{"formula": "HfO₂ (hafnium oxide)", "sg": "Pca2₁, orthorhombic", "xc": "HSEsol", "calculated minimum vertical band gap [eV]": 6.190, "experimental value": "HfO2 (monoclinic, P21/c): smallest direct gap 5.61 eV (powder, 300 K, diffuse reflectance)"}
{"formula": "In4Se3S", "sg": "Cm", "case": "sheet, 1 layer", "xc": "HSE06@PBE", "calculated minimum vertical band gap [eV]": 2.446}
{"formula": "CdSn₅O₆", "sg": "Pmm2, orthorhombic", "case": "freestanding sheet, 1-layer slab", "xc": "r2SCAN+D3(BJ)", "calculated minimum vertical band gap [eV]": 1.797}
{"formula": "CdI2-type hafnium disulfide", "case": "freestanding sheet, number of layers: 3", "xc": "GLLB-SC", "calculated minimum vertical band gap [eV]": 2.999}
{"formula": "orthorhombic germanium monosulfide", "case": "freestanding sheet, number of layers: 2", "xc": "DFT (LDA)", "calculated minimum vertical band gap [eV]": 1.416, "experimental value": "bulk GeS (Pnma): smallest direct gap 1.6 eV (single crystal, room-temperature absorption)"}
{"formula": "β-InGaO₃", "case": "(001) surface plane, film 17.7 angstroms in thickness", "xc": "r2SCANh", "calculated minimum vertical band gap [eV]": 1.911, "experimental value": "bulk InGaO3 (β-Ga2O3 type, C2/m): band gap 3.3 eV (approximate)"}
{"formula": "Cs2FI", "sg": "P4/mbm", "case": "(100) surface, 13.1 Å film", "xc": "hybrid DFT (HSE06)", "calculated minimum vertical band gap [eV]": 3.274}
{"formula": "MgZnO₂", "sg": "P3m1, trigonal", "case": "(112̄0) surface plane, film 9.9 angstroms in thickness", "xc": "r2SCAN+rVV10", "calculated minimum vertical band gap [eV]": 2.489, "experimental value": "MgZnO2 (alloy, P63mc): band gap 4.5 eV (film)"}
{"formula": "Sb₂Te₃ (antimony telluride)", "sg": "R3̄m, rhombohedral", "case": "freestanding sheet, 1-layer slab", "xc": "PBEsol+D3", "calculated minimum vertical band gap [eV]": 0.993}
{"formula": "Sc₂Ge₂S₅", "sg": "P3̄m1, trigonal", "xc": "hybrid DFT (HSE06)", "calculated minimum vertical band gap [eV]": 1.377}
{"formula": "Li4NH", "case": "(001) film, about 10 Å thick", "xc": "DFT (r2SCAN)", "calculated minimum vertical band gap [eV]": 1.419}
{"formula": "MgCdHgTe₃", "sg": "Imm2, orthorhombic", "case": "(010) surface plane, film 9.2 angstroms in thickness", "xc": "HSE06@PBE", "calculated minimum vertical band gap [eV]": 1.989}
{"formula": "GeSi₃", "sg": "Pmn2₁, orthorhombic", "case": "(110) surface plane, hydrogen-terminated film, 10.4 Å thick", "xc": "DFT-PBE", "calculated minimum vertical band gap [eV]": 1.597}
{"formula": "AlN (aluminum nitride)", "sg": "F4̄3m, cubic", "case": "(110) surface plane, film 12.4 angstroms in thickness", "xc": "RPBE", "calculated minimum vertical band gap [eV]": 3.043, "experimental value": "AlN (F-43m): smallest direct gap 5.93 eV (film, spectroscopic ellipsometry)"}
{"formula": "Cd₂SeTe", "sg": "P3m1, trigonal", "case": "(112̄0) surface plane, film 6.7 angstroms in thickness", "xc": "HSE06@PBE", "calculated minimum vertical band gap [eV]": 2.431}
{"formula": "NaCl (sodium chloride)", "case": "(110) surface plane, film 21.8 angstroms in thickness", "xc": "DFT-PBE", "calculated minimum vertical band gap [eV]": 4.424, "experimental value": "bulk NaCl (Fm-3m): band gap 8.5 eV"}
{"formula": "BiSb₃Se₄Te₂", "sg": "Pm, monoclinic", "xc": "hybrid DFT (HSE06)", "calculated minimum vertical band gap [eV]": 0.576}
{"formula": "rock-salt scandium nitride", "case": "(001) surface plane, film 9.0 angstroms in thickness", "xc": "WC", "remark": "doubtful: the gap is so narrow that the bands may be crossed or inverted", "calculated minimum vertical band gap [eV]": 0.046, "experimental value": "bulk ScN (rock-salt, Fm-3m): smallest direct gap 2.1 eV"}
{"formula": "Sn₂SSe", "sg": "Pmc2₁, orthorhombic", "case": "freestanding sheet, 1-layer slab", "xc": "PBE0@PBE", "calculated minimum vertical band gap [eV]": 2.466}
{"formula": "2H epsilon-gallium selenide", "case": "freestanding sheet, 1-layer slab", "xc": "HSE06@PBE", "calculated minimum vertical band gap [eV]": 2.959, "experimental value": "bulk GaSe (2H epsilon layered hexagonal, P-6m2): smallest direct gap 2.02 eV (300 K, optical absorption)"}
{"formula": "Al₅P₂As₃", "sg": "Imm2, orthorhombic", "case": "(100) surface plane, film 5.9 angstroms in thickness", "xc": "HSE06@PBE", "calculated minimum vertical band gap [eV]": 1.139}
{"formula": "Al₆AsP₂Sb₃", "sg": "Cm, monoclinic", "xc": "DFT-PBEsol", "calculated minimum vertical band gap [eV]": 0.384}
{"formula": "BiSbTe3", "sg": "P2/m", "xc": "hybrid DFT (HSE06)", "calculated minimum vertical band gap [eV]": 0.330}
{"formula": "Ga₂SeS", "sg": "P3m1, trigonal", "case": "freestanding sheet, number of layers: 2", "xc": "GLLB-SC", "calculated minimum vertical band gap [eV]": 2.825}
{"formula": "KAuS", "sg": "Cmcm, orthorhombic", "case": "(100) surface plane, film 6.3 angstroms in thickness", "xc": "HSE06@PBE", "calculated minimum vertical band gap [eV]": 3.067}
{"formula": "zinc-blende SiGe", "xc": "DFT (r2SCAN)", "calculated minimum vertical band gap [eV]": 2.135}
{"formula": "zinc-blende silicon carbide", "case": "(110) surface plane, hydrogen-terminated film, 12.4 Å thick", "xc": "HSE06@PBE", "calculated minimum vertical band gap [eV]": 2.769, "experimental value": "bulk SiC (3C, F-43m): smallest direct gap 6.0 eV (298 K)"}
{"formula": "Y₂Bi₂Se₃Te₃", "sg": "Cm, monoclinic", "xc": "DFT (LDA)", "calculated minimum vertical band gap [eV]": 0.875}
{"formula": "SnPtS₄", "sg": "C2/m, monoclinic", "case": "freestanding sheet, number of layers: 3", "xc": "DFT (LDA)", "calculated minimum vertical band gap [eV]": 0.902}
{"formula": "BaSeO₃ (barium selenite)", "sg": "P2₁/m, monoclinic", "case": "(010) surface plane, film 8.5 angstroms in thickness", "xc": "DFT (r2SCAN)", "calculated minimum vertical band gap [eV]": 3.965}
{"formula": "Ca₄Bi₂O", "sg": "I4/mmm, tetragonal", "xc": "HSE06@PBE", "calculated minimum vertical band gap [eV]": 1.942}
{"formula": "ZnSnS₂", "sg": "R3m, rhombohedral", "case": "freestanding sheet, 1-layer slab", "xc": "PBE0@PBE", "calculated minimum vertical band gap [eV]": 3.515}